r2SCAN gives VCuN (P4/nmm) (at 12 GPa) a volume of 9.6 Å³ per atom. SevenNet-0 (machine-learned potential) predicts that Pd<sub>2</sub>AgAu (P2/m) has a volume of 16.7 Å³ per atom. r2SCAN predicts that La<sub>4</sub>Pd<sub>2</sub>Zn<sub>2</sub>BC (I4/mmm) (+1.2% uniaxial strain along [100]) has a volume of 23.4 Å³ per atom. rSCAN predicts that Hf<sub>2</sub>ZrPt (P4/mmm) has a volume of 20.0 Å³ per atom. rev-vdW-DF2 predicts that LaPdTe (P-6m2) has a volume of 25.8 Å³ per atom. HSE06 predicts that BaGe<sub>2</sub>O<sub>3</sub> (Imma) has a volume of 18.7 Å³ per atom. vdW-DF2 predicts that Nb<sub>10</sub>GaGe (C2/m) has a volume of 18.7 Å³ per atom. rev-vdW-DF2 predicts that rock-salt ZrC (Fm-3m) (+1% uniaxial strain along [111]) has a volume of 13.0 Å³ per atom. Experiment gives unstrained ZrC (Fm-3m) a volume of 12.98 Å³/atom (298 K, diffraction). r2SCAN+rVV10 predicts that CrF4 (P21/c) has a volume of 11.5 Å³ per atom. When CrF4 (C2/c) is measured, the volume is 12.42 Å³/atom (diffraction). r2SCAN gives Au<sub>3</sub>Ag<sub>4</sub> (Immm) (+1.2% uniaxial strain along [010]) a volume of 17.4 Å³ per atom. r2SCAN gives KScO<sub>2</sub> (R3m) a volume of 13.8 Å³ per atom. LDA predicts that Mg2YAg3 (P4/mmm) has a volume of 18.6 Å³ per atom. optB88-vdW gives Y3Sc2GaN6 (P4/mmm) a volume of 13.0 Å³ per atom. PET-MAD-S 1.6 (machine-learned potential) predicts that Zn4SSe3 (R3m) has a volume of 21.9 Å³ per atom. r2SCAN+D3(BJ) gives NSe<sub>2</sub>O (P-1) a volume of 19.4 Å³ per atom. PBEsol predicts that K<sub>2</sub>CaIBr<sub>3</sub> (Cm) (+2% uniaxial strain along [010]) has a volume of 34.2 Å³ per atom.